DFT results

## TiTaO<sub>4</sub> [P2<sub>1</sub>/c]
r2SCAN results
largest spin moment on one atom: 0.796 μB

## Sr2OsBiO6 [R-3]
HSE06 results
largest spin moment on one atom: 2.229 μB

## wolframite-type NiMoO<sub>4</sub>, ferromagnetic alignment
PBEsol results
largest spin moment on one atom: 1.457 μB
experiment: NiMoO4 (C2/m): ordered moment = 1.62 μB (for Ni, 1.5 K, neutron powder diffraction)

## MnSnF<sub>6</sub> [P-1]
HSE06 results
largest spin moment on one atom: 4.479 μB

## NiCu<sub>2</sub>Mn<sub>2</sub>O<sub>6</sub> [R3]
B1WC results
largest spin moment on one atom: 2.992 μB

## MnPd [P4/mmm]
PBEsol+SOC results
remark: not the ground state
largest spin moment on one atom: 3.845 μB
largest orbital moment on one atom, in size: 0.029 μB
experiment: MnPd (CuAuI type, P4/mmm): ordered moment = 4.4 μB (for Mn, 298 K, neutron diffraction)

## TaFe [Pm-3m], ↑↑↓↓ spin order
HSE06 results
largest spin moment on one atom: 1.951 μB

## LiHoO<sub>2</sub> [R-3m]
r²SCAN0 results
largest spin moment on one atom: 3.937 μB

## LaFeNb<sub>2</sub>O<sub>7</sub>Cl [P4/mmm]
HSE06 results
largest spin moment on one atom: 3.665 μB

## SnVF<sub>5</sub> [Immm], alternating spin-up and spin-down (110) planes
HSE06 results
largest spin moment on one atom: 1.637 μB

## mawsonite (Cu<sub>6</sub>Fe<sub>2</sub>SnS<sub>8</sub>)
HSE06 results
remark: not the ground state
largest spin moment on one atom: 3.566 μB

## SrLaVO<sub>4</sub> [Cmcm]
HISS results
largest spin moment on one atom: 1.595 μB

## H4CrO2Cl2 [C2/m], spins up-up-down
LDA results
largest spin moment on one atom: 3.639 μB
energy relative to the parallel start: -21.23 meV per Cr atom

## C<sub>36</sub>H<sub>22</sub>Br<sub>3</sub>N<sub>10</sub> [P-1]
r²SCAN+D4 results
largest spin moment on one atom: 0.109 μB

## spinel Ni<sub>2</sub>GeO<sub>4</sub>, at p = 7.5 GPa
PBEsol+SOC results
largest spin moment on one atom: 1.539 μB
largest orbital moment on one atom, in size: 0.138 μB
experiment: Ni2GeO4 (spinel, Fd-3m) at ambient pressure: ordered moment = 2.2 μB (for Ni, neutron diffraction)

## NiPtO<sub>3</sub> [R-3]
LDA results
largest spin moment on one atom: 1.335 μB

## U<sub>4</sub>Te<sub>3</sub>O<sub>4</sub> [I4/mmm], [001] axis strained uniaxially by +3%
optPBE-vdW results
largest spin moment on one atom: 2.484 μB

## Y<sub>6</sub>IrS<sub>12</sub> [R-3]
HSE06 results
largest spin moment on one atom: 1.041 μB

## UTi2O6 [C2/m]
PBEsol+SOC results
largest spin moment on one atom: 1.316 μB
largest orbital moment on one atom, in size: 2.258 μB

## BaOsFeO6 [P312]
MS-B86bl results
largest spin moment on one atom: 1.312 μB

## orthorhombic titanium aluminum oxide (TiAlO3) [Pnma]
mTASK results
largest spin moment on one atom: 1.006 μB

## PbVO<sub>3</sub> [P2<sub>1</sub>/m], alternating spin-up and spin-down (010) planes
mBJ results
largest spin moment on one atom: 0.921 μB

## Li<sub>2</sub>MnSiSe<sub>4</sub> [I-42m], ε<sub>biax</sub> = +2.25% in the (001) plane
r²SCANh results
largest spin moment on one atom: 4.509 μB

## Co<sub>2</sub>CrGaO<sub>6</sub> [R3]
HSE06 results
largest spin moment on one atom: 2.821 μB
median energy of the optical transitions: 4.678 eV